Calculated properties

compound	symmetry	case	functional	result	lab value
Zn₂Sc₂CP₂	P6̄m2	-	DFT (PBE)	volume per atom 17.1 Å³/atom	-
hexagonal graphite (C)	-	+2% biaxial strain in the (0001) plane	vdW-DF	volume per atom 9.8 Å³/atom	unstrained C (P63/mmc): volume 8.82 Å³/atom (diffraction)
AlGaMgSe₄	I4̄	at 2 GPa	AM05	electron effective mass 0.21 mₑ	-
MnTiS₄	P2₁/c	-	DFT (PBEsol)	density of states within about 0.4 eV of the Fermi energy 0.729 states/eV per atom; spin polarisation of the electronic states near the Fermi level -17.51 %; maximum local spin moment 1.859 μB	-
MoSbBr	P6̄m2	at 2 GPa	PBE+D3(BJ)	density of states within about 0.2 eV of the Fermi energy 0.981 states/eV per atom	-
LiCs₂SbCl₆	P4/mmm	on the lattice of Cs2LiSbBr6	hybrid DFT (HSE06)	computed E_g^dir 1.129 eV	-
ordered Cd₀.₅Zn₀.₅Se	P4̄m2	+1% biaxial strain in the (001) plane	DFT (LDA)	computed electronic band gap 0.53 eV	unstrained Cd0.5Zn0.5Se (alloy, F-43m): band gap 2.1 eV (experimental value quoted from Adachi's 2009 compilation)
ordered Si₀.₅Ge₀.₁₂₅Sn₀.₃₇₅	P2	-1% biaxial strain in the (001) plane	DFT (r2SCAN)	longest center-to-vertex distance in the Sn coordination polyhedron 2.719 angstrom; (001) out-of-plane strain 0.818 %	-
Mo₃WS₇Te	P3m1	-	PBE+D3(BJ)	hole conductivity effective mass (directional harmonic mean) 1.088 mₑ	-
β-Co	-	-	DFT (PBE)	volume per atom 10.9 Å³/atom	volume 11.13 Å³/atom (diffraction)
ordered In₀.₅Ga₀.₅N	P3m1	at 6 GPa	GFN1-xTB (tight binding)	volume per atom 14.1 Å³/atom	-
ReMoS₄	P6̄m2	-	DFT (r2SCAN)	density of states within about 0.2 eV of the Fermi energy 0.394 states/eV per atom; spin polarisation of the electronic states near the Fermi level 62.66 %; maximum local spin moment 0.784 μB	-
CdSn₃O₄	-	sheet, on the lattice of Sn3ZnO4	HSE06@PBE	computed E_g^dir 2.221 eV	-
GeSi₂N₄	P2₁/m	+1% biaxial strain in the (001) plane	DFT (LDA)	hole conductivity effective mass (directional harmonic mean) 1.084 mₑ; elastic strain energy 2.820 meV atom⁻¹; average in-plane stress (tensile positive) 4.192 GPa	-
InScGa₆N₈	R3̄m	-	DFT (PBE)	volume per atom 10.4 Å³/atom	-
ZnAl6SiN8	Pm	+1.5% biaxial strain in the (010) plane, other dimensions held	DFT (PBE)	mean NN distance 1.861 angstrom; d_min(Zn–first shell) 2.061 angstrom; longest center-to-vertex distance in the Zn coordination polyhedron 2.103 angstrom	-